Simulation summary

Experimentally, Rb2TeCl6 (Fm-3m) has a volume of 29.77 Å³/atom (diffraction). DFT (LDA) gives K2PtCl6-type Rb<sub>2</sub>TeCl<sub>6</sub> a volume of 27 Å³/atom.